LDA predicts that CuInAsCl (I212121) (-1% biaxial strain in the (100) plane) has a strain-induced change in total energy of 0.700 meV per atom and an average in-plane normal stress (+ tensile, − compressive) of -0.483 GPa.
r²SCAN predicts that AlB2-type LuB2 (P6/mmm) (-1.5% biaxial strain in the (0001) plane, other dimensions held) has a nearest-neighbor distance averaged over all atoms of 2.097 Å, a minimum distance from B to its nearest neighbors of 1.840 Å and a maximum first-shell B–neighbour separation r_max of 1.840 Å.
r²SCAN gives ZnSiN2 (R3m) a computed band gap of 1.13 eV.
GGA-PBEsol predicts that ZnCdGa₄O₈ (F4̄3m, no. 216) (under an applied pressure of 2.5 GPa) has an average volume per atom of 10.8 Å^3/atom.
rev-vdW-DF2 gives Ge₂SiC (P6̄m2, no. 187) (under an applied pressure of 2 GPa) an average volume per atom of 15.8 Å^3/atom.
HSE06@PBE gives SnGeO₂ (P4/nmm, no. 129) (biaxially strained by +4.5% in the (001) plane) a computed band gap of 1.95 eV.
PET-OMat-S (machine-learned potential) predicts that Mo₃Ag (Pm3̄n, no. 223) has a polycrystalline longitudinal sound velocity of 5.084 km/s, an aggregate shear-wave velocity VS of 2.017 km/s and a Debye temperature derived from elastic moduli of 269.9 K.
LDA gives Mo₂SSe₃ (P3̄m1, no. 164) (P3̄m1 chemical order, 20% hetero-pairs) (remark: doubtful: it includes the strain energy of another functional's geometry) an energy relative to the P6̄m2 ordering of -0.864 meV per atom.
rev-vdW-DF2 gives TiWTe₄ (P6̄m2, no. 187) a density of 7.767 g/cm3, a nearest-neighbor distance averaged over all atoms of 2.763 Å, an a-axis length of 3.635 Å and a ⟨dNN⟩ (Ti site, 6-fold coordination) of 2.769 Å.
MACE-MPA-0+D3(BJ) (machine-learned potential) predicts that Se (selenium) (P3₁21, no. 152) (remark: doubtful: it relaxed to a cell whose proportions differ from the given one's by over 8%; without LO-TO splitting) has a maximum zone-center phonon frequency (no LO-TO splitting) of 205 cm⁻¹. Experimentally, it has a highest zone-centre phonon of 237 cm⁻¹ (Raman-active A1 mode).
PET-MAD-S 1.6 (machine-learned potential) gives SrAgBi (P6₃/mmc, no. 194) (+3.38% shear, axes [112̄0] and [0001]) a strain-induced change in total energy of 2.323 meV per atom and a shear component of the stress tensor of 0.719 GPa.
GGA-PBEsol predicts that PbSnO3 (P4mm) (at 4 GPa) has an enthalpy difference with respect to the Pm3̄m structure of -15.41 meV per atom.
GGA-PBEsol gives TiSn₃S₄Se₄ (Cm, no. 8) a formation enthalpy of -0.55 eV/atom.
MACE-MPA-0 (machine-learned potential) predicts that MgCdZn₂O₄ (Amm2, no. 38) (uniaxial [100] strain of +2%) has a strain-induced change in total energy of 1.651 meV per atom and a uniaxial stress (tension positive) of 1.890 GPa.
SevenNet-l3i5+D3(BJ) (machine-learned potential) gives Sn2Pt2S7Se (Cm) (-1.5% uniaxial strain along [100]) a strain-induced change in total energy of 0.424 meV per atom and a uniaxial stress (tension positive) of -0.458 GPa.
MACE-MPA-0 (machine-learned potential) gives Cd₂SnGeO₆ (R3, no. 146) a GH of 74.52 GPa, a VRH-averaged elastic modulus E of 192.3 GPa, an elastic tensor component C11 of 298.2 GPa, an elastic tensor component C12 of 133.2 GPa, an elastic tensor component C13 of 91.95 GPa and an elastic tensor component C33 of 192.2 GPa.
rev-vdW-DF2 predicts that SnBrI (P3m1, no. 156) has a GH of 7.54 GPa, a VRH-averaged elastic modulus E of 19.44 GPa, an elastic tensor component C11 of 30.76 GPa, an elastic tensor component C12 of 9.97 GPa and an elastic tensor component C13 of 10.23 GPa.
GGA-PBEsol predicts that TaNbC₂ (R3̄m, no. 166) (uniaxial [11̄00] strain of -1.5%) has an a-axis length of 3.110 Å, a lattice parameter c of 15.48 Å, a density of 11.34 g/cm3, a nearest-neighbor distance averaged over all atoms of 2.205 Å, a minimum distance from Nb to its nearest neighbors of 2.218 Å and a maximum first-shell Nb–neighbour separation r_max of 2.231 Å.
GGA-PBE gives ScAlGa₆O₁₂ (P1, no. 1) (biaxially strained by +0.75% in the (001) plane) an average volume per atom of 11.2 Å^3/atom.
r2SCAN+D3(BJ) predicts that ScAlN2 (P4/mmm) has a computed minimum vertical band gap of 1.108 eV.
GGA-PBEsol predicts that alpha-silicon nitride (P31c, no. 159) (uniaxial [0001] strain of +2.4%) has a computed minimum vertical band gap of 4.819 eV. In the lab, unstrained Si3N4 (P31c) shows an optical gap of 5.6 eV (powder, diffuse reflectance edge).
GGA-PBE predicts that In₄As₂NSb (Pm, no. 6) has a near-Fermi-level density of states (DOS, window half-width ≈ 0.2 eV) of 0.121 states/eV per atom.
r²SCAN gives Ca₂Mg₄SbBi₃ (P3m1, no. 156) an electron effective mass m* of 0.31 m0.
SevenNet-l3i5 (machine-learned potential) gives FeCoPtNi (Pmmm, no. 47) (biaxially strained by +0.8% in the (001) plane) an average volume per atom of 12.4 Å^3/atom.